Calculated properties

PET-OMat-S (machine-learned potential) predicts that HgSnN₂ (I4̄2d) has an energy of formation of 0.51 eV/atom. r2SCAN+D4 gives Ca₄N₂ClI (R3̄m) (remark: doubtful: it includes the strain energy of another functional's geometry) an energy of formation of -1.68 eV/atom. r2SCAN predicts that BaMg3O4 (Pm-3m) has an energy of formation of -2.26 eV/atom. HSE06 gives V2PdAgS4 (P-3m1) (remark: doubtful: it includes the strain energy of another functional's geometry) an energy of formation of -0.83 eV/atom. r2SCAN+rVV10 gives TiPt₂S₂Se₄ (P3m1) (remark: doubtful: it includes the strain energy of another functional's geometry) an energy of formation of -0.77 eV/atom. LAK predicts that YPd₂Al (P6₃/mmc) (remark: doubtful: it includes the strain energy of another functional's geometry) has an energy of formation of -0.84 eV/atom. r2SCAN predicts that ScAuSi (F-43m) has an energy of formation of -0.75 eV/atom. RPA@r2SCAN gives HfV₂SiC₄ (P3m1) an energy of formation of 0.07 eV/atom. r2SCAN gives LaAlOTe₂ (Pca2₁) an energy of formation of -1.86 eV/atom. rev-vdW-DF2 predicts that Os₂AlInO₈ (P1̄) (remark: doubtful: it includes the strain energy of another functional's geometry) has an energy of formation of -1.63 eV/atom. rVV10 predicts that NiSc2S4 (C2/m) (remark: not the ground state) has an energy of formation of -1.46 eV/atom. HSE06 predicts that Ni2SnSb (P-6m2) (remark: doubtful: it includes the strain energy of another functional's geometry) has an energy of formation of -0.33 eV/atom. PBEsol gives Ta₂AsPO₁₀ (P4̄m2) an energy of formation of -2.33 eV/atom. Measurements on BeS (F-43m) find a formation enthalpy of -233 kJ/mol, or -1.21 eV/atom (298 K, thermochemical tables). r2SCAN+rVV10 gives zinc-blende BeS (F-43m) an energy of formation of -1.28 eV/atom. HSE06+D3(BJ) predicts that Hg₃Sb₂Br₂ (P1̄) has an energy of formation of -0.30 eV/atom. HSE06 gives LuPdAs (Pnma) (remark: doubtful: it includes the strain energy of another functional's geometry) an energy of formation of -1.38 eV/atom.